First-principles data

| compound | space group | case | functional | remark | result | observed |
|---|---|---|---|---|---|---|
| monoclinic ordered Ga₀.₅Al₀.₅P₀.₇₅As₀.₂₅ | #8 | uniaxial strain ∥ [001]: +1.5% | DFT-PBE | - | direction-averaged hole mass m_h (harmonic mean) 0.288 m0; strain energy 1.764 meV per atom; uniaxial tensile stress (negative in compression) 1.811 GPa | - |
| cubic GeTe | Fm-3m | - | DFT-PBEsol | - | average volume per atom 25.8 Å^3/atom | volume 27.16 Å³/atom (diffraction) |
| rhombohedral ordered Hg₀.₅Zn₀.₅S | #160 | - | PET-OMAD-S (machine-learned potential) | without LO-TO splitting | maximum zone-center phonon frequency (no LO-TO splitting) 323 cm⁻¹ | - |
| rhombohedral ordered HgS₀.₅Te₀.₅ | #166 | - | DFT-PBEsol | - | D_calc 9.808 g/cm³; mean nearest-neighbor separation 2.828 angstrom; unit-cell parameter a 4.033 angstrom; lattice parameter c 20.23 angstrom; avg. NN distance at the Hg site (6 neighbors) 2.878 angstrom | - |
| trigonal ordered Cd₀.₅Zn₀.₅Te | #156 | uniaxial strain ∥ [112̄0]: -1.5% | bond-order (force field) | without LO-TO splitting | maximum zone-center phonon frequency (no LO-TO splitting) 227 cm⁻¹ | - |
| 15R-zinc monosulfide | - | initial space group R3m, form 2 | DFT-PBEsol | - | D_calc 4.205 g/cm³; mean nearest-neighbor separation 2.320 angstrom; unit-cell parameter a 3.787 angstrom; lattice parameter c 46.48 angstrom; shortest interatomic distance involving Zn 2.319 angstrom | a = 3.822, c = 46.79 Å (15R, hexagonal axes); ZnS (wurtzite, P63mc): density 4 g/cm³ (specific gravity) |
| wilkmanite (trinickel tetraselenide) | - | +3% biaxial strain parallel to (010) | LAK | - | density of states N(E) averaged over approximately E_F ± 0.2 eV 0.604 states/eV per atom | - |
| trigonal ScGe₂SbTe₅ | #156 | -1% biaxial strain parallel to (0001) | rev-vdW-DF2 | doubtful | m_e* 0.46 m0 | - |
| MoTiHfS₆ | - | atomically thin sheet | DFT-HSE06 | - | total magnetic moment per atom 0.24 μB per atom | - |
| Y3ScAl2N6 | Pmmm | - | DFT-r2SCAN | - | calculated lowest direct band-gap energy E_dir 0.909 eV | - |
| rhombohedral CdSiN₂ | #160 | -0.5% biaxial strain parallel to (0001) | PET-MAD-S 1.6 (machine-learned potential) | - | lowest zone-centre optic mode frequency (negative when imaginary) 125.6 cm⁻¹ | - |
| trigonal ordered ZnS₀.₅Te₀.₅ | #156 | - | DFT-PBE | - | average volume per atom 25.0 Å^3/atom | - |
| hexagonal WN₂ (tungsten dinitride) | #194 | uniaxial strain ∥ [0001]: -2.4% | PBE0@PBE | - | calculated E_gap 2.53 eV | - |
| orthorhombic Al₃CuNiCo | #63 | - | DFT-r2SCAN | - | average volume per atom 12.2 Å^3/atom | - |
| orthorhombic Al₃CuPtTi | #38 | - | PBE+SOC | - | density of states N(E) averaged over approximately E_F ± 0.2 eV 0.474 states/eV per atom | - |
| trigonal GeSi₂ | #156 | uniaxial strain ∥ [0001]: -1% | DFT-PBEsol | - | m_e* 0.27 m0 | - |